compound, symmetry, method, atomic volume [Å³/atom], experiment
MgFeB₄, Cmmm, r²SCAN, 8.5, -
SrSnB2S6, R-3, r²SCAN, 22.6, -
Hg2AsCl2, C2/m, r2SCAN+rVV10, 25.4, volume 25.18 Å³/atom (diffraction)
C₂₀H₄₄Li₂N₄, P1̄, r2SCAN+rVV10, 7.6, -
NdPd₂Ge, Pnma, r²SCAN, 19.2, -
RbAm2Cl6, P-31m, r2SCAN+rVV10, 34.1, -
C₂₄H₄₂As₂Cl₂Pt, P1̄, r2SCAN+rVV10, 9.3, -
MgHgS2, P3m1, r²SCAN, 21.6, -
KTl₂PaF₈, I4̄m2, r²SCAN, 18.7, -
RbK₂NpCl₆, P2₁/c, r2SCAN+U, 33.6, -
ZnNiCoF₆, P3̄1c, r2SCAN+U, 11.2, -
CrMnSi₂, P2₁, r²SCAN, 11.9, -